| Formula | Symmetry | Case | lab value | Functional | Remark | Theoretical electronic band gap [eV] |
|---|---|---|---|---|---|---|
| AlBN2 | P3m1 | -2% biaxial strain in the (0001) plane | - | GGA-PBE | - | 3.60 |
| SnMgO2 | P4mm, No. 99 | under 6 GPa | - | PBEsol+D3 | doubtful: it relaxed to a cell whose proportions differ from the given one's by over 8% | 0.51 |
| Sr3NCl3 | Pm-3m, No. 221 | - | - | HSE03 | - | 1.78 |
| ordered In0.5Ga0.5Se | P-6m2, No. 187 | - | - | GW (G0W0@PBE) | - | 1.13 |
| GeSiCSn | Cm, No. 8 | (001)-plane biaxial strain: +3% | - | LAK | - | 0.00 |
| cubic perovskite LaAlO3 | - | [110] axis strained uniaxially by -1.5% | unstrained LaAlO3 (perovskite): band gap = 5.6 eV (d-state bandgap) | PBE0@PBE | - | 5.72 |
| CdMnSSe | R3m, No. 160 | - | - | r²SCAN | - | 0.41 |
| BaSrTi2O6 | Amm2, No. 38 | - | Ba0.5Sr0.5TiO3 (alloy, Pm-3m): optical gap = 3.2 eV (film, spin-coated at 8000 rpm on Si, annealed at 850 C, Tauc plot from reflectance) | HSE | - | 3.38 |
| PbSnO3 | Amm2, No. 38 | - | PbSnO3 (Fd-3m): band gap = 2.8 eV (powder, UV-vis diffuse reflectance) | HSE06@PBE | - | 2.13 |
| ordered Ga0.5Al0.5Sb | P3m1, No. 156 | - | - | PBE0@PBE | - | 1.34 |
| ordered W0.5Mo0.5Te2 | Cm, No. 8 | - | - | HSE06@PBE | - | 1.06 |
| LuInO2Se | P2/m, No. 10 | under 10 GPa | - | GGA-PBEsol | - | 0.00 |
| BiSbSe2Te | R3m, No. 160 | - | BiSbSe2Te (phase not stated): band gap = 0.3 eV (single crystal, approximate, bulk gap of topological insulator) | LDA | - | 0.27 |
| ordered Sn0.125Ge0.75Si0.125 | P3m1, No. 156 | [0001] axis strained uniaxially by +3% | - | LDA | - | 0.00 |
| MoSiC2 | P3m1, No. 156 | P3m1 site ordering, fraction of unlike pairs = 12% | - | GGA-PBEsol | - | 0.00 |
| Ge2VSbSe5 | P3m1, No. 156 | - | - | PBE+D2 | - | 0.00 |